formula, space group, system, experiment, functional, remark, result
hexagonal Co3Ni, P6_3/mmc, "-2.4% uniaxial strain along [1-100], other dimensions held", -, DFT-r2SCAN, -, net spin moment 1.48 μB/atom
baddeleyite-type TiO2, P21/c, -, volume = 8.68 Å³/atom (diffraction), r2SCAN+D3(BJ), -, atomic volume 9.6 Å³ per atom
RbBrF2, R-3m, -, -, DFT-PBEsol, -, wavenumber of the lowest-lying optical phonon at the Brillouin zone centre (negative if imaginary) 65.75 cm-1
tetragonal ScZrBi, I4/mmm, -, -, revTPSS, -, density of states N(E) averaged over approximately EF ± 0.2 eV 1.058 states/eV per atom
tetragonal Fe3B2, P4/mbm, at 3 GPa, -, PBEsol+DMFT, -, largest paramagnetic-state d-shell local moment at long times 1.056 μ_B; largest instantaneous d-shell magnetic moment 2.006 μ_B; m*/m_band 2.623
orthorhombic CaIrCoSi2, F222, I-4m2 order, -, DFT-PBEsol, -, atomic volume 15.6 Å³ per atom
Hf5Ga4, P63/mcm, -, -, DFT-HSE06, without LO-TO splitting, highest phonon wavenumber at q = 0 (without LO–TO splitting) 237 cm-1
tetragonal Mg2Ge5ZnO8, P4mm, -, -, r2SCAN+rVV10, doubtful: the gap is so narrow that the bands may be inverted, electron effective mass m* 0.45 m0